Calculated properties

1. CaNi₄O₈ (R-3m): revPBE0 computed largest energy gap near the Fermi level 2.312 eV, computed energy gap between occupied and unoccupied states 2.312 eV, maximum local spin moment 1.736 μB
2. Ti₂FeIr (P4/mmm), neutral vacant Fe site (Va_Fe), 32-atom cell, from the pure elements: vdW-DF-cx (remark: doubtful: it includes the strain energy of another functional's geometry) formation energy 1.38 eV
3. stannite Cu₂HgGeTe₄(100), 9.2 Å film: r2SCAN surface energy γ 0.49 J/m²
4. CaMnF₆(001) (Fm-3m), 12.1 Å film: r2SCAN magnetization M 0.38 Bohr magnetons per atom
5. La₄SnPb₃O₄ (I4mm): SevenNet-0 (machine-learned potential) bulk elastic modulus 51 GPa
6. Ta₄Ru (I4/m): mBEEF (remark: doubtful: it includes the strain energy of another functional's geometry) E_form -0.23 eV atom⁻¹
7. Rh₇Al₃(100) (C2/m), 12.8 Å film: PBEsol surface energy γ 2.35 J/m²
8. In₄Ga₄Te₇I (P1), middle pair: PBEsol (remark: doubtful) pair interaction energy E_int (negative values indicate attraction) 0.077 eV
9. AgIn₂ (Fm-3m), neutral N in an interstitial position (Nᵢ), 24-atom cell, In-rich: HSE06 (remark: doubtful: it includes the strain energy of another functional's geometry) formation energy 3.02 eV
10. BaAgCuS₂ (Cmme): MACE-MPA-0 (machine-learned potential) E_form -0.89 eV atom⁻¹
11. Pb₃CdSeTe₃ (Amm2): PBEsol modulus of rigidity (Hill average) 19.58 GPa, E_VRH 50.88 GPa, Poisson's ratio (Voigt–Reuss–Hill average) 0.299, isotropic aggregate VP 2.907 km/s, vt (polycrystal) 1.556 km/s, elastic-constant Debye temperature TD 165.2 K
12. Ba₅Se₄Te(100) (Immm), 4.7 Å film: HSE06 surface energy γ 0.45 J/m²
13. CrTiVSe₄ (P1), neutral vacant Se site (Va_Se) (next to 1 Cr, 2 Ti and 1 V), 35-atom cell, from the pure elements: r2SCAN formation energy 3.37 eV
14. MgYAg6 (C2/m), Lu substituting for Y, 1 in 4: rev-vdW-DF2 electronic DOS in a window of about ±0.4 eV centered on the Fermi energy 0.377 states/eV per atom
15. Hf₂TaSi₂(100) (P4/mbm), 6.8 Å film: rMS-RPBEl (remark: doubtful: it includes the strain energy of another functional's geometry) surface energy γ 2.67 J/m²
16. Ni₂BiSbAs₂ (P2₁): r2SCAN E_form -0.14 eV atom⁻¹
17. weberite-type calcium pyroantimonate, Sn-for-Sb substitution (Sn_Sb) (site 1 of 2), 1 in 8: M06-2X computed largest energy gap near the Fermi level 3.561 eV, net magnetic moment of the simulation cell (spin only) 1 μB, maximum local spin moment 0.408 μB [experiment: undoped Ca2Sb2O7 (orthorhombic, Imma): band gap 4.5 eV (powder, UV-vis diffuse reflectance)]
18. Mg5ZnN4 (Pmmn), P substituting for N (6-fold site), 1 in 16: HSE06 computed largest energy gap near the Fermi level 1.774 eV, computed energy gap between occupied and unoccupied states 1.774 eV
19. In₃GaTeS₃ (Pm), neutral S antisite on the Te site (S_Te), 32-atom cell, from the pure elements: LDA (remark: doubtful: it includes the strain energy of another functional's geometry) formation energy -0.71 eV
20. 2H-niobium diselenide, O-for-Se substitution (O_Se), 1 in 16: GFN1-xTB (tight binding) (remark: doubtful: it relaxed to a cell whose proportions differ from the given one's by over 8%) electronic DOS in a window of about ±0.4 eV centered on the Fermi energy 1.125 states/eV per atom
21. MoPd12 (Im-3), (001) surface, 3.7 Å film: WC work function 4.74 eV
22. Cd₅S₄Se(11-20) (R-3m), 5.8 Å film: r²SCAN+D4 work function 4.96 eV
23. Ru₂CoAl₂ (I4/mmm): PET-OMat-S (machine-learned potential) elastic stiffness constant C44 119.0 GPa, Poisson's ratio (Voigt–Reuss–Hill average) 0.302, isotropic aggregate VP 5.989 km/s, vt (polycrystal) 3.192 km/s, elastic-constant Debye temperature TD 446.2 K
24. Pt₂Ni(001) (I4₁/amd), 5.7 Å film: vdW-DF-C09 (remark: doubtful: it includes the strain energy of another functional's geometry) surface energy γ 2.88 J/m²
25. Pb₂SrCaTe₄ (P2/m): r²SCANh mean atomic volume 35.1 Å³/atom
26. Hf₃V₂W₄ (Immm): PET-MAD-S 1.6 (machine-learned potential) mean atomic volume 17.2 Å³/atom
27. K6MnTe4 (P63mc), neutral Te vacancy (7-fold site), 44-atom cell: r²SCAN+rVV10 net magnetic moment of the simulation cell (spin only) 20 μB, maximum local spin moment 4.731 μB
28. Sc₂AsSb(11-20) (R-3m), 3.9 Å film: PET-OMat-S (machine-learned potential) surface energy γ 0.91 J/m²
29. Au₃Cu (Pm-3m), Bi-for-Au substitution (Bi_Au), 1 in 24: HSEsol (remark: doubtful) electronic DOS in a window of about ±0.4 eV centered on the Fermi energy 0.256 states/eV per atom
30. Sc₄ZrRh (C2/m): r2SCAN E_form -0.35 eV atom⁻¹
31. Pt₂PdNi₃ (C2), Ga-for-Ni substitution (Ga_Ni) (site 3 of 3), 1 in 18: PBEsol substitutional energy -1.17 eV
32. potassium manganese chloride(101) (P4/mbm), 8.1 Å film: HSE06 (remark: not the ground state) CBM depth below vacuum 2.65 eV